Computed values

| Formula | Symmetry | expt. | Theory | Remark | Maximum zone-center phonon frequency (no LO-TO splitting) [cm^-1] |
|---|---|---|---|---|---|
| Sr6FeIr2O12 | C2/m, no. 12 | - | r2SCAN+U | without LO-TO splitting | 773 |
| CsHf2(AsO4)3 | R-3c | - | DFT-r2SCAN | without LO-TO splitting | 1014 |
| GaCr(BO3)2 | R-3, no. 148 | - | r2SCAN+U | without LO-TO splitting | 1257 |
| Ca2ZnSb2 | Cmc21 | - | r2SCAN+rVV10 | without LO-TO splitting | 245 |
| Mn2Zr3Se8 | C2/m, no. 12 | - | r2SCAN+rVV10 | without LO-TO splitting | 250 |
| Fe2PdO5 | C2/c | - | r2SCAN+U | without LO-TO splitting | 669 |
| FeCo2B | Pnma, no. 62 | - | DFT-r2SCAN | without LO-TO splitting | 630 |
| CaV3O5 | P21/m | - | r2SCAN+U | without LO-TO splitting | 640 |
| BaZn2 | C2/c, no. 15 | - | DFT-r2SCAN | without LO-TO splitting | 137 |
| GaNbF6 | P312 | - | DFT-r2SCAN | has imaginary modes; without LO-TO splitting | 660 |
| Al2GeO4(OH)2 | C2/c, no. 15 | - | DFT-r2SCAN | without LO-TO splitting | 3706 |
| Ag2HgSiO4 | Fmm2, no. 42 | - | DFT-r2SCAN | has imaginary modes; without LO-TO splitting | 892 |
| Bi2Sb2S3 | R-3m, no. 166 | - | r2SCAN+rVV10 | without LO-TO splitting | 250 |
| LiNb3O8 | Cm, no. 8 | - | DFT-r2SCAN | without LO-TO splitting | 963 |
| Ca3Al2(SeO3)6 | R-3c, no. 167 | - | DFT-r2SCAN | without LO-TO splitting | 876 |
| MnVF6 | P-1, no. 2 | - | r2SCAN+U | without LO-TO splitting | 584 |
| Cu2MgSiTe4 | I-42m | - | r2SCAN+rVV10 | without LO-TO splitting | 358 |
| Sc2Te3 | P-31c | - | r2SCAN+rVV10 | without LO-TO splitting | 281 |
| AgCd2AlS4 | I-42m | - | DFT-r2SCAN | without LO-TO splitting | 429 |
| Ag3Sc(PO4)2 | C2/m, no. 12 | - | DFT-r2SCAN | has imaginary modes; without LO-TO splitting | 1105 |
| NH4Be2(BO3)F2 | R3 | - | r2SCAN+rVV10 | without LO-TO splitting | 3552 |
| YAsS4 | P-1, no. 2 | - | r2SCAN+rVV10 | without LO-TO splitting | 454 |
| zinc-blende BeS | F-43m, no. 216 | - | DFT-r2SCAN | without LO-TO splitting | 564 |
| orthorhombic NiGe | - | - | DFT-r2SCAN | without LO-TO splitting | 279 |
| ZnNi2O3(O2) | Pmmn, no. 59 | - | r2SCAN+U+rVV10 | has imaginary modes; without LO-TO splitting | 1173 |
| ZnFe2(AsO4)2(OH)2 | P21/c, no. 14 | - | r2SCAN+U | without LO-TO splitting | 3499 |
| Lu5Y3O12 | I212121, no. 24 | - | DFT-r2SCAN | without LO-TO splitting | 605 |
| CrSiTe3 | R-3, no. 148 | highest zone-centre phonon = 518 cm⁻¹ (at a low temperature, by Raman spectroscopy, on a single crystal) | r2SCAN+rVV10 | without LO-TO splitting | 515 |
| Al2GeTe4 | I-4 | - | r2SCAN+rVV10 | without LO-TO splitting | 316 |
| SrY2Si3O10 | P-1, no. 2 | - | DFT-r2SCAN | without LO-TO splitting | 1043 |
| Sc2S3 | P-1 | - | DFT-r2SCAN | without LO-TO splitting | 402 |
| Ca(NH3)2(BH4)2 | Pbcn | - | r2SCAN+rVV10 | without LO-TO splitting | 3542 |